DFT results

compound, symmetry, system, experiment, method, remark, calculated band gap [eV]
VIn2AlO6, "R3, rhombohedral", -, -, HSE06, -, 2.36
Sn2Si5C, "I-4, tetragonal", "+3.6% biaxial strain in the (001) plane, other dimensions held", -, MS2, -, 0.44
Ca3Mn2CoRu3Sb6, "F222, orthorhombic", -, -, PBEsol, doubtful, 0.00
LaYScAlO6, R3, -0.5% uniaxial strain along [11-20], -, LDA, -, 4.22
AuCl3, P21/c, -0.5% biaxial strain in the (001) plane, -, GW (G₀W₀@r²SCAN), -, 3.59
TiMnFePt, "Pmmm, orthorhombic", -1.2% uniaxial strain along [001], -, PBEsol, -, 0.00
LiNbO2, P63/mmc, +3% uniaxial strain along [1-100], -, B3PW91, -, 2.55
cubic perovskite BaFeO3, -, +1.2% uniaxial strain along [001], -, HSE06, -, 0.00
Ni3CuAl6, "P3m1, trigonal", +2.25% shear strain between [1-100] and [0001], -, HSE06, -, 0.00
Cs5CuAs2, "R-3m, rhombohedral", -, -, r²SCAN+D3(BJ), -, 1.13
Pt4Ag3Sn, "I4/mmm, tetragonal", -1.2% biaxial strain in the (110) plane, -, HSE06, -, 0.00
C12H12S4, "P2_1/c, monoclinic", at 2 GPa, -, HSE06+D3(BJ), -, 2.14
C3H6N8, "P-1, triclinic", at 0.5 GPa, -, HSE06+D3(BJ), -, 5.22
W6CoMn2Ni3, "P4mm, tetragonal", -, -, r2SCAN, -, 0.00
WTeO6, "Cmmm, orthorhombic", "+1.6% biaxial strain in the (100) plane, other dimensions held", -, PBE0@PBE, -, 3.20
ordered AlSb0.5As0.5, "P-6m2, hexagonal", -, -, LDA, -, 0.00
Hf2ZrVN4, Pmmm, at 9 GPa, -, HSE06, -, 0.00
C9H7Sb3, "P-1, triclinic", -, -, rVV10, -, 0.00
CdMnS2, Cm, "+1% biaxial strain in the (100) plane, other dimensions held", "unstrained Mn0.5Cd0.5S (alloy): optical gap 2.24 eV (powder, direct-gap plot, (αhν)^2, diffuse reflectance Tauc plot)", HSE06, -, 2.68
Mg4As2N, "I4/mmm, tetragonal", -, -, HSE03, -, 0.00
La2IrIn8, "P4/mmm, tetragonal", -2% uniaxial strain along [110], -, PBEsol, -, 0.00
Pb2Zn3Se5, "R3m, rhombohedral", at 3 GPa, -, LDA, -, 0.41
Pb2FeNbO6, Fm-3m, -, "PbFe0.5Nb0.5O3 (perovskite, Cm): band gap 2.55 eV (powder, UV-Vis spectroscopy)", HSE06, not the ground state, 2.49
ordered Sc4Pt2CuZn0.5Cd0.5, "P2/m, monoclinic", -2.4% biaxial strain in the (001) plane, -, HISS, -, 0.00